crystal & space group & case & experiment & functional & volume [Å³ per atom] \\
\hline
tetragonal MoAl$_2$O$_6$ & I4$_1$/amd & - & - & r²SCAN & 10.9 \\
triclinic Cu$_9$Ge & P1 & - & - & r²SCAN & 11.8 \\
ScIrB2 & Pnma & no spin & - & r²SCAN & 11.3 \\
full-Heusler FeCo$_2$Si & - & - & - & r²SCAN+rVV10 & 10.9 \\
orthorhombic AlAu & P2$_1$2$_1$2$_1$ & - & - & r²SCAN & 17.2 \\
monoclinic Sr$_6$O$_{14}$ & C2/m & - & - & r²SCAN & 14.4 \\
trigonal Sn$_2$CaP$_2$ & P-3m1 & - & - & r²SCAN & 26.4 \\
tetragonal Ga$_8$CrTi$_7$ & I4/mmm & - & - & r²SCAN & 15.4 \\
trigonal WAl$_2$O$_6$ & P-31m & - & - & r²SCAN & 9.3 \\
orthorhombic Nb$_2$TaNaN$_4$ & Pmma & - & - & r²SCAN & 10.6 \\
monoclinic Pd$_3$TiSi$_3$ & Pm & - & - & r²SCAN & 14.7 \\
triclinic VCu$_2$O$_3$ & P1 & - & - & r²SCAN+U & 11.2 \\
hexagonal NbN & P-62m & - & NbN (Fm-3m): volume = 10.52 Å³/atom (diffraction) & GGA-PBEsol & 11.2 \\
cubic SnPdFe$_2$ & F-43m & - & - & r²SCAN & 14.9 \\
hexagonal Ir$_3$NiCr$_2$ & P-62m & - & - & r²SCAN & 13.2 \\
monoclinic CoMn$_3$ZrSc & Cm & - & - & r²SCAN & 15.4 \\